* AlB2-type yttrium diboride (P6/mmm, no. 191): DFT-PBEsol E_form -0.63 eV/atom
* chalcopyrite CdGeP2 (I-42d): revPBE+D3 electronic dielectric constant 11.8 [observed: electronic permittivity = 9.85 (chalcopyrite)]
* orthorhombic cesium lead bromide: DFT (LDA) (remark: it relaxed far from the starting structure) lattice parameter a 8.365 Å, lattice parameter b 11.484 Å, unit-cell edge length c 7.595 Å [observed: a = 8.255, b = 11.759, c = 8.207 Å (diffraction, on the paper's own axes)]
* zircon gadolinium vanadate: r2SCAN+rVV10 E_form -3.29 eV/atom
* eta-carbide-type Ni2Ti4O: DFT-PBE volume 13.0 Å^3/atom [observed: volume = 12.98 Å³/atom (diffraction)]
* tausonite (strontium titanate): r2SCAN0 calculated min. direct gap 4.80 eV [observed: smallest direct gap = 3.75 eV (perovskite, ellipsometry)]
* hcp dysprosium (P63/mmc, no. 194): BEEF-vdW (remark: 4f moments left out) spin moment at the Dy site 0.00 μ_B [observed: ordered moment = 9.5 μB (hexagonal, for Dy, neutron diffraction)]
* potassium triniobate (KNb3O8) (Cmcm, no. 63): SCAN calculated min. direct gap 3.23 eV
* Cu2CeSi2 (I4/mmm, no. 139): optB86b-vdW volume 16.2 Å^3/atom [observed: volume = 16.59 Å³/atom (198 K, diffraction)]
* SnCoTi (F-43m, no. 216): PBE+D3 E_form -0.33 eV/atom
* wurtzite zinc sulfide (P63mc, no. 186): DFT-PBEsol lattice parameter a 3.786 Å, unit-cell edge length c 6.208 Å [observed: a = 3.811, c = 6.234 Å (wurtzite, from (10-10) surface unit mesh, LEED intensity analysis)]
* chalcopyrite CuAlSe2 (I-42d): AM05 E_form -0.58 eV/atom